Calculated properties

- Zr3Ti2NbN6 (#156): HSEsol density of states within about 0.4 eV of the Fermi level 0.318 states/eV per atom
- LiZn2InSe4 (#121): HSE computed band gap 2.4 eV
- Ga3Al2N2As3 (#160): HSE density of states within about 0.2 eV of the Fermi level 0.063 states/eV per atom
- AlBN2 (#160), uniaxially strained by +1.5% along [0001]: GGA-PBEsol (remark: without LO-TO splitting) highest zone-center phonon frequency 1126 cm-1
- ordered In0.75Ga0.25N (#215): PET-MAD-S 1.6+D3(BJ) (machine-learned potential) energy of mixing from GaN and InN in the F-43m structure 30.72 meV/atom
- AuAl (#198): HISS computed band gap 0.0 eV; vs experimental value: AuAl (monoclinic B31, P21/m): band gap 0 eV (metallic, no gap)
- NiAu2In (#123): vdW-DF-C09 volume 16 Å³/atom
- Hf3TiRh4P4 (P-43m): DD-r2SCANH computed band gap 1.7 eV
- Rh2ZnGe (#225): rSCAN volume 14 Å³/atom
- 8H-ZnS (P63mc), -3.6% biaxial strain in the (10-10) plane: GGA-PBEsol lowest optical phonon at the zone centre (negative if imaginary) 30.41 cm⁻¹
- Mo7Al (#65): PET-OMat-S (machine-learned potential) lowest optical phonon at the zone centre (negative if imaginary) 129.7 cm⁻¹
- Se5S3 (#1), at 2 gigapascals: PET-OMAD-S+D3(BJ) (machine-learned potential) volume 21 Å³/atom
- YZn2 (#189): GGA-PBEsol bulk modulus 75 GPa
- VIrGe (F-43m): PET-OMat-S (machine-learned potential) shear modulus (Hill average) 55.06 GPa, Young's modulus (Hill average) 150.8 GPa, elastic constant C11 244.0 GPa, elastic constant C12 166.5 GPa, elastic constant C44 69.72 GPa, Poisson's ratio (Hill average) 0.369
- Nb2PtNi (#65): HSE density of states within about 0.4 eV of the Fermi level 0.498 states/eV per atom
- Cs2TaSCl5 (#107): N12 (remark: doubtful) hole mass (harmonic mean over directions) 2.332 m_e
- CaPdAlSi2 (I-4m2), +3.6% biaxial strain in the (100) plane, other dimensions held: MS0 density of states within about 0.2 eV of the Fermi level 0.217 states/eV per atom, energy relative to the unstrained cell 33.58 meV/atom, mean in-plane stress, positive in tension 7.765 GPa
- Rb2Pt (Fm-3m): HSE volume 42 Å³/atom
- Heusler TiCo2Sn: HSE12 (remark: doubtful) computed band gap 0.0 eV
- NaMgTeI (P3m1): HSE (remark: doubtful: it includes the strain energy of another functional's geometry) formation energy -1.2 eV/atom
- GeClBr (#12): HSE computed smallest direct gap 3.386 eV
- CoSi (#62): GFN1-xTB (tight binding) (remark: doubtful: it relaxed to a cell whose proportions differ from the given one's by over 8%; without LO-TO splitting) highest zone-center phonon frequency 409 cm-1; vs experimental value: CoSi (P213): highest zone-centre phonon 420 cm⁻¹ (single crystal, infrared reflectivity)
- HfNi2P2 (I4/mmm): HSE volume 13 Å³/atom
- Pb2SnI6 (R-3m): vdW-DF3-opt1 volume 41 Å³/atom
- MoPt2Au2 (#164), uniaxially strained by +1% along [1-100]: HISS density of states within about 0.2 eV of the Fermi level 0.522 states/eV per atom, energy relative to the unstrained cell 1.490 meV/atom, uniaxial stress, positive in tension 2.392 GPa
- SrPbHf2O6 (Imm2): SG4 mean electron effective mass 0.46 m_e
- MgS (P42/mnm): HSE computed smallest direct gap 4.449 eV
- MgGa2SiN4 (#121), at 3 gigapascals: LMBJ computed smallest direct gap 4.364 eV
- Sc4Ga3N7 (R3m): DFT-LDA (remark: doubtful: it includes the strain energy of another functional's geometry) formation energy -1.5 eV/atom
- ZnSiO3 ilmenite: DD-RSH-CAM computed smallest direct gap 8.019 eV
- rocksalt ScN: PET-OMAD-S (machine-learned potential) bulk modulus 194 GPa; vs experimental value: bulk modulus 221 GPa (powder, synchrotron XRD in a diamond anvil cell to 53.9 GPa)
- BaGaH5 (#216): PBEsol+D3 formation energy -0.4 eV/atom